Compound, Space group, System, Theory, Result, observed
TiGeRuO6, P-1, -, r2SCAN meta-GGA, density 5.79 g/cm³; energy above competing phases 11 meV/atom; cohesive energy 5.65 eV/atom, -
orthorhombic CaNbO3 (010) surface, -, -, r2SCAN meta-GGA, surface energy 1.43 J/m2, -
K3TiTe3, Cmce, -, r²SCAN+rVV10, energy of formation -1.13 eV/atom, -
cobalt oxyfluoride, Pmn21, -, r2SCAN meta-GGA, lead of parallel spins over the best other order -188 meV per magnetic atom, -
PdSiS3, Pbam, -, HSE06 hybrid DFT, computed least direct gap 2.62 eV, -
ThC, P-3m1, -, r2SCAN meta-GGA, shear modulus 55 GPa; Young's modulus 144 GPa, -
CdTi2Se4, C2/m, -, r2SCAN meta-GGA, energy of formation -1.14 eV/atom, -
Co6NiPt, Fm-3m, -, r2SCAN meta-GGA, volume 11.5 Å³/atom, -
LuMnF6, I4/mmm, -, r²SCAN+U, density 4.26 g/cm³; energy above competing phases 67 meV/atom, -
Ta3Ir3Bi2, P4/nmm, -, r²SCAN+rVV10, energy of formation -0.42 eV/atom, -
YIn3O3, P3m1, non-spin-polarized, r2SCAN meta-GGA, volume 18.0 Å³/atom, -
Ti2GeO3, Imm2, -, r²SCAN+U, energy of formation -2.46 eV/atom, -
copper aluminate, I41/amd, -, r²SCAN+U, density 4.61 g/cm³; energy above competing phases 42 meV/atom, "CuAl2O4 (spinel, Fd-3m): density 4.55 g/cm³ (X-ray density)"
cadmium gallium telluride, R-3m, -, optB86b-vdW, density 5.68 g/cm³; energy above competing phases 86 meV/atom; states at Fermi level 0.18 per eV per atom, "CdGa2Te4 (defect chalcopyrite, I-4): density 5.77 g/cm³"
Al2IrO6, P-31c, (0001) surface, r2SCAN meta-GGA, surface energy 0.98 J/m2, -
GeV2S5, P-4m2, -, r²SCAN+rVV10, density 3.70 g/cm³; energy above competing phases 25 meV/atom, -
Na2Cd2OTe2, I4/mmm, -, "r²SCAN, harmonic", "lowest optical phonon at Γ (negative if imaginary) by r2SCAN 45 cm⁻¹; highest phonon at Γ without the LO shift by r2SCAN 338 cm⁻¹; lowest phonon among the waves that double the cell (negative if imaginary) by r2SCAN 21 cm⁻¹; most imaginary phonon (negative, or 0 if there is none) by r2SCAN 0 cm⁻¹; top of the phonon spectrum by r2SCAN 387 cm⁻¹; mean phonon frequency by r2SCAN 132 cm⁻¹", -
ThOsTa2O3, Cmme, -, r2SCAN meta-GGA, volume 14.8 Å³/atom, -
spinel cobalt rhodite, -, start: r²SCAN, spin-polarised G0W0@r²SCAN (with r²SCAN+U's spin-orbit coupling added), band gap by G0W0 from r2SCAN with spin-orbit coupling 1.85 eV; splitting of the conduction edge between the spins by G0W0 from r2SCAN with spin-orbit coupling 0.00 eV; margin from the conduction edge up to the lowest empty d level by G0W0 from r2SCAN with spin-orbit coupling 0.00 eV, -
Ba2Sc2Se5, P-1, -, r2SCAN meta-GGA, net moment 0.00 μB/atom, -
Th2TcCo3, C2/m, "double counting: fixed, kelvin: 600", PBEsol+DMFT at 600 K with a fixed double counting, "magnetic ions' share of the states at the poorer edge of the gap by DMFT, taken as 0 if there is no gap or a wide band sets it 0.00 %", -
SrCuC, C2/m, -, r2SCAN meta-GGA, energy of formation -0.03 eV/atom, -
YFeO2(AsO4), P21/m, -, r²SCAN+U+rVV10, largest atomic moment 3.21 μB; magnetisation 0.00 T; lead of parallel spins over the best other order -133 meV per magnetic atom, -
Pt3P4, R-3m, -, r²SCAN+rVV10, energy of formation -0.38 eV/atom, -
V4MnFe2, P4/mmm, -, r2SCAN meta-GGA, density 6.84 g/cm³; energy above competing phases 41 meV/atom; cohesive energy 4.56 eV/atom; states at Fermi level 0.66 per eV per atom, -
Ti4In3B2, C2/m, -, r2SCAN meta-GGA, density 6.25 g/cm³; energy above competing phases 37 meV/atom; cohesive energy 4.78 eV/atom; states at Fermi level 0.36 per eV per atom, -
SrCd2Sb2, P-3m1, -, r²SCAN+rVV10, net moment 0.00 μB/atom, -
W2NiCu, P-3, -, r2SCAN meta-GGA, volume 13.5 Å³/atom, -
V2O3, Pna21, -, r²SCAN+U, volume 10.7 Å³/atom, V2O3 (R-3c): volume 9.86 Å³/atom (diffraction)
Ag4NiTe4, P-43m, -, r²SCAN+rVV10, volume 26.0 Å³/atom, -
VMnC, P21212, (101) surface, r2SCAN meta-GGA, work function 3.53 eV, -
Ag5(BF4)2F4 (100) surface, P-1, -, r2SCAN meta-GGA, surface energy 0.25 J/m2, -